Simulation summary

Calculations on Cs2Li2HfS4 (C222) with evGW@r2SCAN yield a computed smallest direct gap of 6.118 eV.

Calculations on La3Al15Hf5O37 (Cc) with HSE (remark: doubtful: the cells may differ in a second way, such as a distortion that only some of them made, so their differences needn't come from the stated change) yield a computed smallest direct gap of 5.756 eV.

Calculations on MgLaCuAsP (Cm) with r²SCAN yield a computed smallest direct gap of 1.357 eV.

Calculations on Ge3Si3N8 (R3) with HSE yield a computed smallest direct gap of 4.905 eV.

Calculations on Ga6N2P3As (P3m1) (+3% [1-100]/[0001] shear strain) with MN15 yield a computed smallest direct gap of 1.317 eV.

Calculations on MgIn2O4 (Cmce) with HSE yield a computed smallest direct gap of 2.263 eV and a hole mass (harmonic mean over directions) of 0.855 m_e.

Calculations on wurtzite BeO (P63mc) (-2.4% uniaxial strain along [1-100]) with HSE yield a computed smallest direct gap of 9.694 eV, a hole mass (harmonic mean over directions) of 1.063 m_e, an energy relative to the unstrained cell of 5.381 meV/atom and a uniaxial stress, positive in tension of -10.29 GPa. When unstrained BeO (wurtzite, P63mc) is measured, the band gap is 10.6 eV.

Calculations on bismuthinite (Bi2S3) (Pnma) (6 GPa) with rev-vdW-DF2 yield a computed smallest direct gap of 0.998 eV. In experiments on Bi2S3 (Pnma), the smallest direct gap is 1.7 eV (electrodeposited film).

Calculations on Zn2PAs3 (Cmc21) with HSE yield a computed smallest direct gap of 1.218 eV.

Calculations on KNaSrCaCl6 (R3) (with the lattice vectors of KNaSrCaBr6) with HSE yield a computed smallest direct gap of 6.204 eV.

Calculations on Zr3S2Se4 (P3m1) with HSE06+D3(BJ) yield a computed smallest direct gap of 1.716 eV.

With HSE, we obtain for SnO (P63mc) a computed smallest direct gap of 2.322 eV. In experiments on SnO (P4/nmm), the smallest direct gap is 2.5 eV.

Calculations on Pb4Hg4S7Se (P3m1) with HSE yield a computed smallest direct gap of 0.639 eV.

Calculations on PbTiGe2O7 (C2) with HSE yield a computed smallest direct gap of 3.784 eV.

With HSE, we obtain for Sc2Te3 (Fddd) (at 2 GPa) a computed smallest direct gap of 0.438 eV.

With LC-ωPBE, we obtain for Na2ScBiSe2S2 (P2/m) (biaxial ε∥ = +1.5%, (001) plane) a computed smallest direct gap of 6.996 eV and a median energy of the optical transitions of 10.04 eV.

Calculations on tetragonal Zn3P2 ([001] axis strained uniaxially by -2.4%) with PBE0@PBE yield a computed smallest direct gap of 1.509 eV. In experiments on unstrained Zn3P2 (tetragonal, P42/nmc), the band gap is 1.5 eV (direct).

Calculations on IrTeBr (R3m) with r2SCAN+rVV10 yield a computed smallest direct gap of 1.692 eV.

With SOGGA11-X, we obtain for Al4SnSiTe2 (I-4) (biaxial ε∥ = -1%, (001) plane) a computed smallest direct gap of 3.145 eV.

With PBEsol+D3, we obtain for Ga5Al3P8 (R3m) a computed smallest direct gap of 1.725 eV.

Calculations on keatite (SiO2) (P43212) (+0.75% uniaxial strain along [001]) with r²SCAN yield a computed smallest direct gap of 6.279 eV. Measurements on unstrained SiO2 (P42/mnm) find an optical gap of 8.75 eV (single crystal, 290 K, optical absorption threshold).

With DSH, we obtain for UH2O4 (Cmce) (biaxial ε∥ = +2%, (100) plane) a computed smallest direct gap of 6.137 eV.

With GW (G0W0@r2SCAN), we obtain for RbPbCl3 (R-3) a computed smallest direct gap of 5.950 eV.

With HSEsol, we obtain for K2TeBr4I2 (C2/m) (under biaxial strain of -3% in the (010) plane, other dimensions fixed) a computed smallest direct gap of 2.643 eV.

Calculations on chalcopyrite MgSiP2 ([100] axis strained uniaxially by -0.5%) with DD-PBE0 yield a computed smallest direct gap of 1.937 eV and a median energy of the optical transitions of 5.336 eV. Experimentally, unstrained MgSiP2 (chalcopyrite, I-42d) has a band gap of 2.34 eV (UV-vis-NIR transmittance).

Calculations on C12H12Te4 (C2/m) (at 4.5 GPa) with HSE06+D3 yield a computed smallest direct gap of 0.771 eV.

Calculations on BeHg2SeTe2 (Imm2) with PBEsol+D3(BJ) (remark: doubtful: the gap is so narrow that the bands may be crossed or inverted) yield a computed smallest direct gap of 0.039 eV.

With r2SCAN0, we obtain for Li2AlBSe4 (I-4) a computed smallest direct gap of 4.372 eV.

With DD-RSH-CAM, we obtain for post-aragonite CaCO3 (Pmmn) a computed smallest direct gap of 8.872 eV.

Calculations on CHBr3 (P63) (at 3 GPa) with DD-r2SCANH yield a computed smallest direct gap of 6.049 eV.

Calculations on chalcopyrite ZnGeP2 (I-42d) (-1.5% biaxial strain in the (110) plane) with HSE yield a computed smallest direct gap of 1.877 eV, a hole mass (harmonic mean over directions) of 0.248 m_e, an energy relative to the unstrained cell of 5.239 meV/atom and a mean in-plane stress, positive in tension of -2.817 GPa. Experimentally, unstrained ZnGeP2 (I-42d) has a hole mass of 0.5 m_e (260 to 430 K, transport). Experimentally, unstrained ZnGeP2 (chalcopyrite, I-42d) has a smallest direct gap of 2.34 eV (298 K, at Gamma).

With GGA-PBEsol, we obtain for Al4B2N4AsP (Cm) (on the lattice of Ga4B2N4AsP) a computed smallest direct gap of 1.041 eV.